DFT-PBEsol predicts that VCo [Pm-3m] has a volume per atom of 11.7 Å3/atom.
HSE06+D3 gives triclinic C26H34N4 [P-1] a maximum distance from H to its first-shell neighbors of 1.106 Å.
PET-OMat-S (machine-learned potential) gives orthorhombic caesium lead bromide [Amm2] (remark: doubtful) a volume per atom of 42.1 Å3/atom. In the lab, CsPbBr3 (Pnma) shows a volume of 39.83 Å³/atom (diffraction).
SOGGA gives ScCr2Ge2 [I4/mmm] (-1% biaxial strain in the (001) plane) a net magnetic moment μ of 0.00 μB per atom.
DFT-PBEsol predicts that CaZn3In [I4mm] (-1% biaxial strain in the (100) plane) has a volume per atom of 20.0 Å3/atom.
rev-vdW-DF2 predicts that WVS4 [R3m] has a heat of formation of -1.01 eV/atom.
DFT (r2SCAN) predicts that rhombohedral PtAu [R-3m] has a density of electronic states g(E) within roughly 0.2 eV on either side of the Fermi level of 0.539 states/eV per atom and an average Fermi velocity of 6.948 10⁵ m/s.
r2SCAN+D3(BJ)+SOC gives monoclinic C2H3AuClN [P21/m] (at 0.5 gigapascals) a volume per atom of 13.2 Å3/atom.
DFT (r2SCAN) gives CrIr3 [Cmcm] (remark: doubtful: a missing or small moment may come from starting with too little spin, or none) a heat of formation of -0.16 eV/atom.
DFT (r2SCAN) gives trigonal BaHfSb2O8 [P-3m1] an absorption edge at α = 10 μm⁻¹ of 4.184 eV, a reflectivity R(λ = 589 nm) of 9.457 %, a refractive index n (λ = 589 nm) of 1.888, an imaginary part of the refractive index at 589 nm of 0.000, a refractive index n (λ = 193 nm) of 1.993 and an imaginary part of the refractive index at 193 nm of 0.321.
HSE12s gives Pb3Cl2Br4 [P-3m1] (on the lattice of Sn3Cl2Br4) a calculated E_gap of 3.49 eV.
DFT (r2SCAN) predicts that Ir3PdNi4 [Pmm2] (on the lattice of Co3PdNi4) has a density of electronic states g(E) within roughly 0.2 eV on either side of the Fermi level of 1.180 states/eV per atom.
DFT-PBEsol gives hexagonal Ba3SrTa2O9 [P63/m] (ε_biax = +1.6% in the (0001) plane) a CBM effective mass of 1.14 m₀.
DFT (r2SCAN) predicts that orthorhombic NiAgCu12Ge2 [Imm2] (ε_biax = -2.4% in the (001) plane) has a maximum distance from Cu to its first-shell neighbors of 2.715 Å and a strain perpendicular to the (001) plane of 2.705 %.
vdW-DF2 predicts that tetragonal Ni5CuGa4 [P4/mmm] (ε_biax = -2.4% in the (001) plane) has a density of electronic states g(E) within roughly 0.2 eV on either side of the Fermi level of 0.466 states/eV per atom.
hybrid DFT (HSE06) gives 2H-CuAlO2 [P63/mmc] (+6.75% shear strain between [1-100] and [0001]) a calculated minimum direct band gap of 4.016 eV, a strain energy per atom of 4.976 meV atom⁻¹ and a τ of 2.373 GPa.
B3LYP predicts that monoclinic ordered GaSb0.25As0.75 [Cm] ([001] axis strained uniaxially by +1.5%) has a calculated minimum direct band gap of 0.646 eV. In the lab, GaSb0.25As0.75 (alloy, F-43m) shows a band gap of 1.08 eV (film, 300 K, photoemission).
DFT-PBEsol predicts that tetragonal WTa6 [I4/mmm] has a volume per atom of 17.3 Å3/atom.
DFT (r2SCAN) predicts that monoclinic OsAg2CuO4 [P2/m] has a heat of formation of -0.59 eV/atom.
hybrid DFT (HSE06) predicts that cubic TaMnCoAl [F-43m] has a volume per atom of 12.7 Å3/atom.
GW (G0W0@HSE06) predicts that Ca2Ga2O5 [Ima2] (-2% biaxial strain in the (001) plane) has a calculated E_gap of 5.18 eV.
PBEsol+SOC predicts that tetragonal Mg6RuS6O2 [I4/mmm] has a largest local spin magnetic moment μ_spin of 1.396 μ_B and a max. abs. orbital moment on a single atom of 0.016 μ_B.
DFT-PBEsol gives trigonal Sc3PtZn2 [P-3m1] a density of electronic states g(E) within roughly 0.2 eV on either side of the Fermi level of 0.674 states/eV per atom.
DFT-PBEsol gives tetragonal K2NiCl5 [I4mm] (fixed Rb2NiCl5 cell) a Hill-averaged shear modulus G_H of 4.64 GPa, a Hill Young's modulus E_H of 11.91 GPa, a single-crystal elastic constant C11 of 17.06 GPa, a single-crystal elastic constant C12 of 6.06 GPa, a single-crystal elastic constant C13 of 5.79 GPa and a single-crystal elastic constant C33 of 13.63 GPa.
GW (G0W0@r2SCAN) gives HfSi3C4 [Amm2] (Amm2 order) a median optical transition energy of 6.395 eV.
DFT (LDA) gives zinc-blende aluminium arsenide [F-43m] (ε_biax = -2% in the (001) plane) a calculated E_gap of 1.23 eV. Measurements on unstrained AlAs (zinc blende, F-43m) find a band gap of 2.1 eV (photoresponse of surface barrier contact).
HSE06+D3(BJ) gives C10H4Br4N2 [Cc] (at 2 GPa) a calculated minimum direct band gap of 4.152 eV.
DFT-PBEsol gives Mn6CoNi3 [P4mm] (remark: doubtful) a density ρ of 9.020 g cm⁻³, an average nearest-neighbor distance of 2.429 Å, a unit-cell parameter a of 2.430 Å, a lattice parameter c of 17.60 Å and a ⟨d_NN⟩ (Mn site, 12-fold coordination) of 2.447 Å.
DFT-PBEsol predicts that orthorhombic PbCdSnTe3 [Imm2] has a density of electronic states g(E) within roughly 0.2 eV on either side of the Fermi level of 0.192 states/eV per atom.
hybrid DFT (HSE06) gives tetragonal Au3Mg [I4/mmm] a density of electronic states g(E) within roughly 0.2 eV on either side of the Fermi level of 0.246 states/eV per atom and an average Fermi velocity of 13.98 10⁵ m/s.
MVS gives Mg2RhAl3 [R-3m] (at 15 GPa) a density of electronic states g(E) within roughly 0.2 eV on either side of the Fermi level of 0.272 states/eV per atom.
MN12-SX predicts that trigonal HfZr2SiC4 [P3m1] has a calculated minimum direct band gap of 2.147 eV.